orthorhombic Br2O4Pb2SnTe (space group Amm2, orthorhombic) was studied in hybrid DFT (HSE06) (remark: doubtful: the cell and its end members may not have kept one structure), where its enthalpy of mixing ΔH_mix from the Amm2 end members Pb3TeO4Br2 and Sn3TeO4Br2 equals -27.21 meV/atom.
Within r2SCAN+rVV10, alpha-nickel molybdate is found to have a maximum spin magnetic moment on a single atom of 1.654 μB. In experiments on NiMoO4 (C2/m), the ordered moment is 1.45 μB (for Ni, 1.5 K, neutron powder diffraction).
Se replacing Ta (Se_{Ta}) in rhombohedral Ba2BiO6Ta (1 in every 4 substituted) was studied in DFT (r2SCAN), where its lattice constant a equals 6.090 Å, its unit cell dimension c equals 14.78 Å, its average bond length at the dopant site (6 nearest neighbors) equals 2.034 Å and its relative change in mean atomic volume equals 0.175 %.
The (100) surface of SrAg5In (space group I-4m2) (7.2 Å film) was studied in DFT (r2SCAN), where its mean nearest-neighbour distance equals 2.835 Å, its extent of the slab's atomic coordinates along the surface normal equals 6.174 Å and its shortest interatomic distance equals 2.766 Å.
Within DFT-LDA, tetragonal Cu2Ga2Y (space group P4/nmm, tetragonal) is found to have a bulk modulus B_0 of 117 GPa.
Within PET-MAD-S 1.6 (machine-learned potential), a neutral vacancy on the Nb sublattice (V_{Nb}) (site 2 of 6) in triclinic Nb3Te5 (space group P1, triclinic) (Te-rich environment, 32 atoms per supercell) is found to have a defect formation enthalpy ΔH_f of -1.92 eV.
The (110) surface of tetragonal AgCuLaY (space group P4mm, tetragonal) (film thickness 10.0 Å) was studied in hybrid DFT (HSE06), where its calculated band gap equals 0.00 eV.
Within MACE-MPA-0 (machine-learned potential), the (11-20) surface of trigonal CaO6Ru2 (space group P-31m, trigonal) (film thickness 7.8 Å) is found to have a surface energy per unit area of 0.64 J m-2.
Within PET-MAD-S 1.6+D3(BJ) (machine-learned potential), trigonal AlGeS3 (space group P-31m, trigonal) is found to have an average volume per atom of 19.9 Å^3/atom.
tetragonal CdHg2S4Zn (space group I-42m, tetragonal) was studied in hybrid DFT (HSE06), where its calculated band gap equals 1.36 eV.
Within DFT-LDA, a neutral Li-on-Sb antisite (Li_{Sb}) in orthorhombic BiLi4Rb2Sb (space group Pmm2, orthorhombic) (supercell of 32 atoms) is found to have a total spin moment per cell of 0.000 μB and a maximum spin magnetic moment on a single atom of 0.000 μB.
A neutral Sn interstitial (Sn_{i}) in rhombohedral Au6SnZn8 (space group R-3, rhombohedral) (supercell of 30 atoms) was studied in DFT (PBEsol), where its density of states within about 0.4 eV of the Fermi energy equals 0.236 states/eV per atom.
Within DFT (PBEsol), a neutral vacancy on the O sublattice (v_{O}) (site 1 of 2) in tetragonal Mo2O6V (space group P4_2/mnm, tetragonal) (supercell size: 36 atoms, reference: pure elements) (remark: doubtful) is found to have a defect formation enthalpy ΔH_f of 5.14 eV.
Within r2SCAN+rVV10, triclinic I4MoO (space group P1, triclinic) is found to have a density of states within about 0.4 eV of the Fermi energy of 0.497 states/eV per atom.
Within DFT (PBEsol), Pd3Ni (space group P4/mmm) is found to have a density of states within about 0.4 eV of the Fermi energy of 1.455 states/eV per atom, a spin polarization ratio near the Fermi energy of -37.57 % and a maximum spin magnetic moment on a single atom of 0.915 μB.
trigonal Cl6CsSnY (space group P312, trigonal) was studied in SevenNet-0 (machine-learned potential), where its C11 equals 16.07 GPa, its C12 equals 17.42 GPa, its C13 equals 8.19 GPa, its C33 equals 9.77 GPa and its C44 equals 4.07 GPa.